Computed values

Formula, Symmetry, Case, Method, Mean atomic volume [Å³ per atom], measured
Ba2TiMoO6, P4/mmm, -0.5% biaxial strain in the (001) plane, GGA-PBE, 13.1, -
ZrWSi2, Pmmm, -, MACE-MPA-0 (machine-learned potential), 15.9, -
BiAlO3, R3m, -, SevenNet-l3i5 (machine-learned potential), 11.5, -
La3InSi, Pm-3m, -, GGA-PBE, 37.0, -
Pb2ZrSnO6, I4/m, at 16 GPa, SevenNet-0 (machine-learned potential), 13.0, -
AuSiAs, F-43m, -, r²SCAN, 19.8, -
LiPdAl2, Fm-3m, -, LAK, 14.2, volume 13.81 Å³/atom (diffraction)
In3Ga3AlSb7, R3m, -2% uniaxial strain along [0001], CHGNet 0.3.0 (machine-learned potential), 32.6, -
Cs2RbPb3I9, P-3m1, -, DFT-LDA, 46.2, -
ordered W0.75Mo0.25O3, P4/mmm, at 3 GPa, PET-OMat-S (machine-learned potential), 14.0, -
ScHfFe4, F-43m, -, PET-OMat-S (machine-learned potential), 14.1, -
KLaTe2, R-3m, +3% uniaxial strain along [1-100], MACE-MPA-0 (machine-learned potential), 40.6, unstrained KLaTe2 (R-3m): volume 38.36 Å³/atom (diffraction)
ordered InSb0.25As0.75, P-43m, -, PW91, 31.0, -
TiOsP, P-62m, -, GGA-PBEsol, 13.7, -
LaIr3Si2, P6/mmm, -, PBE+rVV10L, 16.9, -
hollandite-type KIr4O8, I4/m, +1% uniaxial strain along [001], MACE-MPA-0 (machine-learned potential), 12.6, "unstrained KIr4O8 (I4/m): volume 12.23 Å³/atom (110 K, diffraction)"
PbAl2ZrO6, P4/mmm, -, PW91, 10.5, -
ordered Co2Ge0.5Si0.5, P-6m2, -, MACE-MPA-0 (machine-learned potential), 11.3, -
SrAu5, P6/mmm, -, GGA-PBE, 21.9, volume 21.10 Å³/atom (diffraction)
W2ZrSi2, I4/mmm, -, GGA-PBEsol, 16.3, -
SiO2, Pnma, -, MACE-MPA-0 (machine-learned potential), 12.6, SiO2 (P3221): volume 12.54 Å³/atom (diffraction)
SnSi3, P21/m, -, r²SCAN, 23.2, -
Ni3Sn, Fm-3m, -, GGA-PBE, 13.1, volume 13.37 Å³/atom (diffraction)
ordered Ga0.75Al0.25N, Cm, -1% biaxial strain in the (010) plane, GFN1-xTB (tight binding), 12.6, -